Computed values

ordered GaTe0.375Se0.625, As dopant on a Se site (site 1 of 5) in a sheet, doped with 10% arsenic | HISS | calculated widest DOS gap near the Fermi level EF: 1.406 eV | calculated E_gap (HOMO-LUMO): 1.011 eV | total magnetic moment per cell: 1 μ_B | maximum site-projected spin moment: 0.349 μ_B
MgZn5SSe5 [Cm], neutral Se vacancy (site 2 of 5), 36-atom cell | WC | calculated widest DOS gap near the Fermi level EF: 1.945 eV | calculated E_gap (HOMO-LUMO): 1.945 eV
Na2PbMnBr6 [R3], I dopant on a Br site (site 1 of 2), 1 out of 18 | DFT-PBEsol | calculated widest DOS gap near the Fermi level EF: 1.666 eV | calculated E_gap (HOMO-LUMO): 1.666 eV
Ba3NiO4 [R-3c], Re dopant on a Ni site, 1 out of 4 | HSE03 | calculated widest DOS gap near the Fermi level EF: 0.920 eV | calculated E_gap (HOMO-LUMO): 0.566 eV | total magnetic moment per cell: 7 μ_B | maximum site-projected spin moment: 1.544 μ_B
anorpiment (As2S3) | evGW@r2SCAN | calculated widest DOS gap near the Fermi level EF: 2.938 eV | calculated E_gap (HOMO-LUMO): 2.938 eV [experiment: As2S3 (amorphous, glass): band gap 2.5 eV]
MgCd2SeTe2 [C2], neutral Cd interstitial, 24-atom cell | DFT-HSE06 | calculated widest DOS gap near the Fermi level EF: 0.466 eV | calculated E_gap (HOMO-LUMO): 0.000 eV
Al2Se3 [I41md] | Hartree-Fock | calculated widest DOS gap near the Fermi level EF: 9.451 eV | calculated E_gap (HOMO-LUMO): 9.451 eV [experiment: Al2Se3 (defect wurtzite, P63mc): band gap 3.1 eV (300 K)]
M-YTaO4 [C2/c], Ru dopant on a Ta site, 1 out of 4 | DFT-r2SCAN | calculated widest DOS gap near the Fermi level EF: 1.032 eV | calculated E_gap (HOMO-LUMO): 1.032 eV [experiment: undoped YTaO4 (C2/c): optical gap 5.0 eV (single crystal, absorption edge from Tauc plots of polarized transmittance)]
ordered Ga0.25Al0.75As [I-42m], Zn dopant on an Al site (site 1 of 2), 1 out of 15 | DFT-HSE06 | calculated widest DOS gap near the Fermi level EF: 2.036 eV | calculated E_gap (HOMO-LUMO): 0.000 eV [experiment: undoped Ga0.25Al0.75As (alloy, F-43m): band gap 2.0 eV (300 K, indirect, Schottky barrier photoresponse)]
Ga4AlN3P2 [C2] | DFT-HSE06 | calculated widest DOS gap near the Fermi level EF: 2.385 eV | calculated E_gap (HOMO-LUMO): 2.385 eV
Pb2Sn3HgS6 [P1], neutral antisite S on the Sn sublattice (site 1 of 3), supercell of 36 atoms | vdW-DF-cx | calculated widest DOS gap near the Fermi level EF: 0.298 eV | calculated E_gap (HOMO-LUMO): 0.298 eV
BaCa2Ti2H14 [I4/mmm] | DFT-HSE06 | calculated widest DOS gap near the Fermi level EF: 2.344 eV | calculated E_gap (HOMO-LUMO): 2.344 eV
Na2LaO6I [R-3], Cl dopant on an O site, 1 out of 18 | DFT-PBEsol (remark: doubtful) | calculated widest DOS gap near the Fermi level EF: 1.049 eV
Cu3PSe4 [Pmn21], V substituting for Cu (site 1 of 2), 1 in 12 | DFT-HSE06 | calculated widest DOS gap near the Fermi level EF: 0.722 eV | calculated E_gap (HOMO-LUMO): 0.722 eV [experiment: undoped Cu3PSe4 (Pmn21): band gap 1.35 eV (optical band gap)]
Ba2LaRuO6 [P-1] | DFT-r2SCAN (remark: not the ground state) | calculated widest DOS gap near the Fermi level EF: 1.340 eV | calculated E_gap (HOMO-LUMO): 0.983 eV
GdS2 [P21/c], As substituting for S (next to 5 Gd), 1 in 16 | DFT-HSE06 | calculated widest DOS gap near the Fermi level EF: 0.555 eV | calculated E_gap (HOMO-LUMO): 0.555 eV | total magnetic moment per cell: 55 μ_B | maximum site-projected spin moment: 6.868 μ_B
B1 ZnO | AM05 | calculated widest DOS gap near the Fermi level EF: 0.818 eV | calculated E_gap (HOMO-LUMO): 0.818 eV [experiment: ZnO (hexagonal, P63mc): band gap 3.35 eV]
ordered Ge1.5Si1.5N4 [P-6], Sn dopant on a Si site, 1 out of 6 | TASK | calculated widest DOS gap near the Fermi level EF: 4.108 eV | calculated E_gap (HOMO-LUMO): 4.108 eV
ordered Ga0.125Al0.875Sb [P3m1], Ti dopant on an Al site (site 3 of 7), 1 out of 21 | PBE0-1/3 (remark: doubtful) | calculated widest DOS gap near the Fermi level EF: 1.663 eV | calculated E_gap (HOMO-LUMO): 1.663 eV
K4Ru2OCl10 [I4/mmm], Ca dopant on a K site (12-fold site), doped with 25% calcium | HISS (remark: doubtful: the cells may be in different spin or electronic states, so their differences needn't come from the stated change) | calculated widest DOS gap near the Fermi level EF: 2.708 eV | calculated E_gap (HOMO-LUMO): 2.708 eV
Lu2Si2O7 [C2/m] | DSH | calculated widest DOS gap near the Fermi level EF: 8.488 eV | calculated E_gap (HOMO-LUMO): 8.488 eV [experiment: optical gap 7.15 eV (10 K, exciton peak in synchrotron VUV luminescence excitation)]
2H-AgAlO2, As dopant on an Al site, 1 out of 8 | DD-RSH-CAM+SOC | calculated widest DOS gap near the Fermi level EF: 1.523 eV | calculated E_gap (HOMO-LUMO): 1.523 eV [experiment: undoped AgAlO2 (Pna21): band gap 2.83 eV]
ordered Sn0.5Si0.5O2 [Cmmm], Bi dopant on a Si site, 1 out of 4 | DD-r2SCANH (remark: doubtful: the run may have ended in a false, metastable or unconverged electronic or spin state) | calculated widest DOS gap near the Fermi level EF: 1.986 eV | calculated E_gap (HOMO-LUMO): 0.000 eV | total magnetic moment per cell: 0.000 μ_B | maximum site-projected spin moment: 0.000 μ_B
two-layer pseudowollastonite (CaSiO3), Ag dopant on a Ca site (site 2 of 2), 1 out of 6 | DFT-HSE06 | calculated widest DOS gap near the Fermi level EF: 3.422 eV | calculated E_gap (HOMO-LUMO): 2.374 eV | total magnetic moment per cell: 1 μ_B | maximum site-projected spin moment: 0.570 μ_B